DFT results

Crystal & Symmetry & System & Method & Remark & Result & measured \\
\hline
BiSbTe3 & P2/m, #10 & nanosheet, 2-layer stack & PBE+D3(BJ) & - & VBM depth below vacuum 4.79 eV & - \\
α-Sn & Fd-3m, #227 & phosphorus on a lattice site, 1-in-32 replacement & GGA-PBEsol & doubtful & substitutional energy 0.52 eV & - \\
Al2InGaO6 & R3 & neutral In-on-Al antisite (site 1 of 2), 40-atom cell & r2SCAN meta-GGA & - & mean outward displacement of first-shell atoms from the defect site 0.163 Å; maximum change in position of a host atom 0.195 Å & - \\
TaMoS4 & P-6m2, #187 & phosphorus at the sulfur position (next to 3 Mo), 1-in-16 replacement & PBE+D3(BJ) & - & substitutional energy 1.76 eV & - \\
HgZn3S2Te2 & P3m1 & Sb substituting for Te (site 1 of 4), 1 in 12 & GGA-PBEsol & - & substitutional energy 1.20 eV & - \\
CoPtCu(11-20) & P3m1, #156 & 5.3 Å thick film & GGA-PBEsol & - & total magnetic moment per atom 0.71 Bohr magnetons per atom & - \\
ZnTe & - & (10-10) film, about 11 Å thick, with Se for the outermost Te & WC & - & VBM depth below vacuum 5.40 eV & - \\
tiemannite (HgSe) & - & (110) surface plane, 19.9 Å thick film & PBE+D3(BJ) & - & electron affinity χ 5.19 eV & - \\
zinc-blende CdSe & F-43m & Te substituting for Se, 1 in 16 & PBEsol+D3(BJ) & doubtful: it includes the strain energy of another functional's geometry & substitutional energy 0.58 eV & - \\
Na3AgO2 & Ibam, #72 & - & r2SCAN meta-GGA & - & length of lattice vector a 5.432 Å; cell parameter along the b axis 10.84 Å; cell length c 5.882 Å & a = 5.463, b = 10.926, c = 5.926 Å (diffraction, on the paper's own axes) \\
InGa2P3(110) & Cmc2_1, #36 & 7.7 Å thick film & GGA-PBEsol & - & γ_surf 0.68 J m⁻² & - \\
Pb2TiVO6 & P4/mmm, #123 & - & DFT-LDA & - & bulk modulus B_0 213 GPa & - \\
MoSiC2 & P6_3mc, #186 & neutral missing molybdenum atom, cell size N_atoms = 32 & GGA-PBE & - & mean density of states in a window of roughly ±0.4 eV centred on E_F 0.411 states/eV per atom & - \\
B2 YAu(110) & Pm-3m, #221 & 12.7 Å thick film & GGA-PBE & - & ⟨d_NN⟩ 3.033 Å; separation of the film's two opposite outermost atomic planes 10.19 Å; shortest interatomic distance 2.973 Å & - \\
ordered In0.5Ga0.5P0.5As0.5(100) & Pmn2_1, #31 & 8.3 Å thick film & HSE06@PBE & - & theoretical smallest direct gap 1.821 eV & - \\
SiO2 & Imma, #74 & neutral missing oxygen atom (site 2 of 3), 36-atom simulation cell, O-rich chemical potentials & GGA-PBE & - & energy of formation 5.34 eV & - \\